First-principles data

Task: estimate the PBEsol result for half-Heusler PtLuSb [F4̄3m, #216].
Answer: VRH Poisson's ratio 0.296, polycrystalline longitudinal elastic wave velocity vl 3.925 km s⁻¹, polycrystalline transverse sound velocity 2.113 km s⁻¹ and Debye temperature (elastic) 249.0 K

When unstrained CoSi2 (Fm-3m) is measured, the resistivity is 15 μΩ cm (single crystal, 298 K, high residual resistivity from defects).
Q: What does r2SCAN give for CaF2-type CoSi₂ ([110] axis strained uniaxially by +1%)?
A: The electron-phonon resistivity at 300 K is 9.1 micro-ohm cm.

Experimentally, TiC (Fm-3m) has a volume of 10.13 Å³/atom (diffraction).
Q: What does MEAM (force field) give for rock-salt TiC [Fm3̄m, #225]?
A: The volume is 10.8 Å³ per atom.

Q: What does MACE-MPA-0 (machine-learned potential) give for ordered Si₀.₅Ge₀.₅ [P6̄m2, #187] (+1.2% biaxial strain parallel to (0001))?
A: The strain energy is 3.451 meV per atom and the direction-averaged in-plane stress σip (positive for tension) is 2.057 GPa.